Simulation summary

Q: What does PET-OMat-S+D3(BJ) (machine-learned potential) give for skippenite (Bi2Se2Te) [R-3m]?
A: The mean atomic volume is 30.1 Å³/atom.
Experiment gives it a volume of 29.43 Å³/atom (diffraction).

Task: estimate the r²SCAN result for intermetallic IrCo2AlGa2 [I4mm, #107].
Answer: mean atomic volume 12.3 Å³/atom